Simulation summary

Within vdW-DF3-opt2, A15 Nb3Au is found to have an average volume per atom of 17.6 Å³/atom. In the lab, it shows a volume of 17.66 Å³/atom (diffraction).
Within r2SCAN-L, TaVMoRu (P4mm) is found to have an average volume per atom of 15.2 Å³/atom.